Within r2SCAN, kesterite-type ZnCu2GeSe4 is found to have a V/N of 21.8 A^3/atom. When ZnCu2GeSe4 (I-42m) is measured, the volume is 21.73 Å³/atom (diffraction).
monoclinic MgH2Se2O6 (P21/c, no. 14) was studied in r2SCAN, where its V/N equals 12.1 A^3/atom.
triclinic V2AgF12 (P-1, no. 2) was studied in r²SCAN+rVV10, where its V/N equals 12.8 A^3/atom.
Within r2SCAN, ZnSO4 (Pnma) is found to have a V/N of 11.4 A^3/atom. In the lab, it shows a volume of 11.48 Å³/atom (diffraction).